DFT results

Na2Ag4Se2S (P-6m2) / DFT (r2SCAN) / formation energy from the elements: -0.52 eV/atom
BeZnGe2N4 (Amm2) / r²SCANh / formation energy from the elements: -0.48 eV/atom
MgB2O4 (Pc) / DFT (r2SCAN) / volume: 8.3 A^3/atom
GdBiI6 (P-31c) / r²SCAN+rVV10 / volume: 43.0 A^3/atom
CuLiO (I4/mmm) / DFT (r2SCAN) / calculated density: 4.26 g/cm^3 / E_coh: 4.07 eV/atom
Ni3CeTe6 (R-3) / DFT (r2SCAN) / volume: 27.6 A^3/atom
U2Nb (P6/mmm) / DFT (r2SCAN) / formation energy from the elements: 0.01 eV/atom
Mn4K2GeTe3 (Amm2) / r²SCAN+rVV10 / formation energy from the elements: -0.62 eV/atom
Nb4B3C (Cmcm) / DFT (PBE) / calculated density: 7.50 g/cm^3 / E_coh: 7.55 eV/atom / electronic density of states at the Fermi level N(E_F): 0.38 per eV per atom
GaCu2Te2I (I-4m2) / r²SCAN+rVV10 / calculated density: 5.94 g/cm^3 / E_coh: 3.22 eV/atom
FeClF2 (P4212) / r²SCAN+rVV10 / total magnetic moment per atom: 0.00 μ_B/atom
Ag4PdNdAs2 (P21/m) / DFT (r2SCAN) / calculated density: 9.00 g/cm^3 / decomposition energy ΔE_d (compound minus competing phases): 55 meV/atom / electronic density of states at the Fermi level N(E_F): 0.36 per eV per atom
Mn2NiCl6 (Pnnm) / r²SCAN+U / maximum altermagnetic spin splitting: 0.31 eV / mean altermagnetic spin-splitting energy ⟨ΔE⟩: 0.068 eV / energy of the lowest non-altermagnetic order relative to the lowest altermagnetic order: 7.6 meV per magnetic atom
Ni3Ru2Re2O12 (C2/m) / DFT (PBE) / total magnetic moment per atom: 0.00 μ_B/atom
KBF4 (F-43m) / hybrid DFT (HSE06) / total magnetic moment per atom: 0.00 μ_B/atom
VCsCl2F (C2/m) / r²SCAN+rVV10 / total magnetic moment per atom: 0.00 μ_B/atom
Co2YB2 (Fddd) / DFT (r2SCAN) / volume: 11.9 A^3/atom; vs experimental value: Co2YB2 (I4/mmm): volume 11.84 Å³/atom (diffraction)
SnAg2BaS4 (I222) / DFT (r2SCAN) / total magnetic moment per atom: 0.00 μ_B/atom
Mn2Mg2P2O (I4/mmm) / r²SCAN+rVV10 / maximum local magnetic moment: 3.79 Bohr magnetons / volume magnetization μ_0M: 0.00 T / magnetic energy difference ΔE = E_other − E_FM (lowest-energy other order): -562 meV per magnetic atom
CrBr2F (Immm) / r²SCAN+rVV10 / calculated density: 4.47 g/cm^3 / decomposition energy ΔE_d (compound minus competing phases): 27 meV/atom / E_coh: 3.63 eV/atom
Ca2FeZrO6 (P21/c) / r²SCAN+U / volume: 11.9 A^3/atom
Al3Sc4FeO12 (P-6m2) / hybrid DFT (HSE06) / total magnetic moment per atom: 0.00 μ_B/atom
TcVB2 (I41md), compare: mixture / DFT (LDA) / DFT-LDA atomic volume: 9.04 A^3/atom / E_f (LDA): -0.680 eV/atom
In3CsTe5 (Cm) / r²SCAN+rVV10 / calculated density: 5.28 g/cm^3 / E_coh: 2.98 eV/atom
ordered Hf0.5Zr0.5I3 (P-62m) / r²SCAN+rVV10 / total magnetic moment per atom: 0.00 μ_B/atom
NpOs2Al (Fm-3m) / DFT (r2SCAN) / formation energy from the elements: -0.23 eV/atom
TeBr2Cl2 (I-42m) / hybrid DFT (HSE06) / calculated electronic band gap: 3.61 eV
NaBrF4 (I4/mcm) / r²SCAN+rVV10 / total magnetic moment per atom: 0.00 μ_B/atom
PdNa2Cl5 (P-1), without spin polarization / DFT (r2SCAN) / formation energy from the elements: -1.34 eV/atom
RbFeF3 (C2/m) / r²SCAN+rVV10 / total magnetic moment per atom: 0.40 μ_B/atom; vs experimental value: RbFeF3 (phase not stated): saturation moment per atom 0.103 μB (1.46 K, weak spontaneous moment)
Bi2SmO4Cl (P4/mmm) / hybrid DFT (HSE06) (remark: 4f levels left out) / calculated E_g (direct): 2.68 eV
LuNa3O3 (P63/mmc) / DD-r²SCANH with spin-orbit coupling / DD-r²SCANH direct–fundamental gap difference E_g,dir − E_g: 0.00 eV